DFT results

r2SCAN predicts that chalcopyrite CuGaS₂ (structure relaxed with r2SCAN+D4) (remark: of the electrons alone, at long wavelengths) has an optical refractive index of 2.72 and a birefringence Δn of 0.00924. In experiments on it, the refractive index is 2.67 (chalcopyrite) and the size of the birefringence is 0.0057 (ne < no).

PBEsol gives rock-salt RbF (geometry optimized with r2SCAN) (remark: on the structure from r²SCAN, of the electrons alone, at long wavelengths) an optical refractive index of 1.46 and a birefringence Δn of 0.000. In the lab, it shows a refractive index of 1.346 (at 10000 nm).

B3LYP predicts that CuB₂O₄ (I4̄2d, no. 122) (remark: of the electrons alone, at long wavelengths) has an optical refractive index of 1.80 and a birefringence Δn of 0.0268. In experiments on CuB2O4 (I-42d), the refractive index is 1.75 (at 589 nm) and the size of the birefringence is 0.0031 (at 800 nm, 293 K, static birefringence at the 1.55 eV probe energy).

PBEsol+U gives perovskite KCoF₃ (remark: of the electrons alone, at long wavelengths, on the crystal relaxed again in that, with a U of 3.32 eV on Co) an optical refractive index of 1.60 and a birefringence Δn of 0.00180. When it is measured, the refractive index is 1.468 (powder, at 589 nm, grain immersion).

revPBE gives orthorhombic CsPbBr3 (Pnma) (remark: of the electrons alone, at long wavelengths) an optical refractive index of 2.00 and a birefringence Δn of 0.0112.

revPBE+D3 gives Ba2ZnWO6 (Fm-3m) (remark: of the electrons alone, at long wavelengths) an optical refractive index of 2.21 and a birefringence Δn of 0.000.

r2SCAN+D3 gives double perovskite Ba₂MgWO₆ (Fm3̄m, no. 225) (remark: of the electrons alone, at long wavelengths) an optical refractive index of 2.06 and a birefringence Δn of 0.000.

r2SCAN with independent particles and HSE06's gap, at long wavelengths gives rhombohedral B₄C (R3̄m, no. 166) (geometry optimized with r2SCAN) an optical refractive index of 2.74 and a birefringence Δn of 0.306. Experiment gives it a refractive index of 3.19 (at 18500 nm).

PBE+D3 predicts that KCl (remark: of the electrons alone, at long wavelengths) has an optical refractive index of 1.53 and a birefringence Δn of 0.000. In the lab, it shows a refractive index of 1.48 (at 1030 nm).

PBEsol predicts that lithiophilite (LiMnPO₄) (remark: of the electrons alone, at long wavelengths) has an optical refractive index of 1.85 and a birefringence Δn of 0.0574. As measured, it has a refractive index of 1.673 (lithiophilite, at 589 nm, middle principal value) and a size of the birefringence of 0.014 (lithiophilite, at 589 nm, approximate maximum birefringence).

PBEsol gives zinc-blende CuCl (F4̄3m, no. 216) (remark: of the electrons alone, at long wavelengths) an optical refractive index of 2.36 and a birefringence Δn of 0.000. As measured, CuCl (F-43m) has a refractive index of 1.973 (at 589 nm).

PBEsol predicts that parascandolaite (KMgF₃) (remark: of the electrons alone, at long wavelengths) has an optical refractive index of 1.46 and a birefringence Δn of 0.000. Experimentally, KMgF3 (Pm-3m) has a refractive index of 1.404 (powder, at 589 nm, grain immersion).

revPBE predicts that defect stannite HgIn₂Te₄ (remark: of the electrons alone, at long wavelengths) has an optical refractive index of 3.28 and a birefringence Δn of 0.0580.

RPBE gives olivine-type LiMgPO₄ (remark: of the electrons alone, at long wavelengths) an optical refractive index of 1.63 and a birefringence Δn of 0.0191.

r2SCANh gives Bi₂Mo₃O₁₂ (P2₁/c, no. 14) (remark: of the electrons alone, at long wavelengths) an optical refractive index of 2.18 and a birefringence Δn of 0.137.

r2SCAN with independent particles and G0W0's gap, at 589 nm predicts that β-CdP2 (P43212) (on the r2SCAN structure) has an optical refractive index of 3.24 and a birefringence Δn of 0.0906. In experiments on CdP2 (P43212), the refractive index is 3.281 (single crystal, at 632.8 nm, along c, 293 K).

LDA predicts that ilmenite NiTiO₃ (remark: of the electrons alone, at long wavelengths) has an optical refractive index of 3.63 and a birefringence Δn of 0.296.

LDA predicts that 6H-perovskite Ba₃MgSb₂O₉ (remark: of the electrons alone, at long wavelengths) has an optical refractive index of 2.01 and a birefringence Δn of 0.0292.

RPBE gives BaNd2Ti3O10 (P21/m) (remark: of the electrons alone, at long wavelengths) an optical refractive index of 2.30 and a birefringence Δn of 0.129.

r2SCANh predicts that ZnO (remark: of the electrons alone, at long wavelengths) has an optical refractive index of 1.98 and a birefringence Δn of 0.0159. Experimentally, ZnO (P63mc) has a refractive index of 2 (wurtzite, 300 K) and a size of the birefringence of 0.016 (hexagonal, at 589 nm).

r2SCAN+rVV10 with independent particles and HSE06's gap gives zinc-blende InP (F-43m) (on the r2SCAN+rVV10 structure) (remark: at long wavelengths) an optical refractive index of 3.02 and a birefringence Δn of 0.000. In experiments on it, the refractive index is 3.1.

r2SCAN gives paraelectric SbSI (remark: of the electrons alone, at long wavelengths) an optical refractive index of 2.86 and a birefringence Δn of 1.01. Experiment gives SbSI (phase not stated) a refractive index of 2.7 (single crystal, least principal value, typical value).

r2SCAN gives α-Na₃AlF₆ (remark: of the electrons alone, at long wavelengths) an optical refractive index of 1.36 and a birefringence Δn of 0.00150. In experiments on it, the refractive index is 1.34 (cryolite, at 589 nm, natural mineral) and the size of the birefringence is 0.001 (cryolite, monoclinic, at 589 nm, maximum birefringence).

r2SCAN gives xenotime TbPO₄ (structure relaxed with r2SCAN+D4) (remark: of the electrons alone, at long wavelengths) an optical refractive index of 1.77 and a birefringence Δn of 0.0990. When it is measured, the refractive index is 1.677 (at 589 nm, in the basal plane).

RPBE gives 2H-SnS₂ (P3̄m1, no. 164) (remark: it relaxed far from the starting structure; of the electrons alone, at long wavelengths) an optical refractive index of 2.26 and a birefringence Δn of 0.927. In the lab, it shows a refractive index of 2.85 (at 589 nm, middle principal value) and a size of the birefringence of 0.69 (CdI2 type, single crystal, at 690 nm).

PBE+U predicts that wakefieldite (YVO₄) (remark: of the electrons alone, at long wavelengths) has an optical refractive index of 2.05 and a birefringence Δn of 0.209. When it is measured, the refractive index is 2.1 (tetragonal, single crystal, average index) and the size of the birefringence is 0.2268 (single crystal, at 589 nm, positive uniaxial).